DFT results

| Compound | Symmetry | Theory | Remark | Result | experimental value |
|---|---|---|---|---|---|
| Na2H2P2O6·6H2O | No. 15 | r2SCAN+rVV10 | - | elastic constant C44 17.5 GPa; elastic constant C55 16.0 GPa; elastic constant C66 13.1 GPa; elastic constant C15 3.5 GPa; elastic constant C25 2.1 GPa; elastic constant C35 -0.1 GPa | - |
| BiSmBa2O6 | No. 148 | DFT-r2SCAN | 4f levels left out | E above hull 0.0 meV atom⁻¹; density 7.39 g cm⁻³; energy of formation including the spin-orbit interaction -2.584 eV/atom | - |
| NaFr2I | No. 123 | r2SCAN+rVV10 | - | formation energy -0.81 eV/atom | - |
| NaKRbBP2 | No. 12 | r2SCAN+rVV10 | - | calculated E_g^dir 2.34 eV | - |
| Sn3Pd2RhY3 | No. 189 | DFT-r2SCAN | - | modulus of rigidity 42.6 GPa; Young's modulus 113 GPa; negative ratio of transverse to axial strain 0.32; density 8.09 g cm⁻³; bulk modulus 106 GPa; A^U 1.8 | - |
| NiVZr | No. 74 | DFT-r2SCAN | - | EFG V_zz (Zr) -3.40 ×10²¹ V/m²; Zr quadrupolar asymmetry parameter η_Q 0.79; Zr quadrupolar coupling constant C_Q (absolute value) 14.5 MHz; highest Zr NQR frequency 3.97 MHz; EFG V_zz (V) 2.20 ×10²¹ V/m²; V quadrupolar asymmetry parameter η_Q 0.97 | - |
| Rb3VBr7 | Cm | DFT-HSE06 | - | maximum absolute local magnetic moment on V (atomic-sphere integration) 1.06 μB | - |
| U2KCs2Si4O14 | No. 10 | r2SCAN+U | - | volume per atom 16.6 A^3/atom | U2KCs2Si4O14 (Cmmm): volume = 16.42 Å³/atom (296 K, diffraction) |